Formula	Space group	Case	experiment	Method	Remark	Result
Ti-Nb-Tc compound Ti2NbTc	Fm-3m, no. 225	(110) face	-	r2SCAN	-	surface energy γ 2.1 J m⁻²
lithium lanthanum germanide LiLaGe	F-43m, no. 216	no spin	-	r2SCAN	-	calculated bandgap energy 0.0 eV
MnFeO3	Cc	-	-	r²SCAN+U	-	ΔHf -1.8 eV per atom
lanthanum vanadium antimonide La2V5Sb3	Cmcm, no. 63	-	-	r²SCAN+rVV10	the magnetic order is undecided	largest site-resolved magnetic moment 2.36 Bohr magnetons; saturation magnetic polarisation Js 0.00 T; abs(P(EF)) 0.00 %
Al2CO	I-42d	-	-	r2SCAN	-	shear modulus of elasticity 89 GPa; tensile modulus 227 GPa
copper magnesium gallium sulfide CuMg2GaS4	I-4, no. 82	(112) face	-	r2SCAN	-	surface energy γ 0.7 J m⁻²
Zn2S3	Pmn21	-	-	r²SCAN+rVV10	-	mean atomic volume 20 Å³/atom
InSn2Sb	R3m	(02-21) surface	-	r²SCAN+rVV10	-	surface energy γ 0.7 J m⁻²
nickel cobalt tin oxide NiCo2SnO6	R3, no. 146	-	-	r²SCAN+U+rVV10	-	mean atomic volume 10 Å³/atom
T′-lanthanum copper oxide	-	-	La2CuO4 (Cmce): volume 13.58 Å³/atom (diffraction)	r²SCAN+U	-	mean atomic volume 14 Å³/atom
LaInGa2O6	Ibca	-	-	r2SCAN	-	mean atomic volume 13 Å³/atom
titanium molybdenum manganese silicide TiMoMn2Si2	Pmc21, no. 26	-	-	r2SCAN	-	mean atomic volume 13 Å³/atom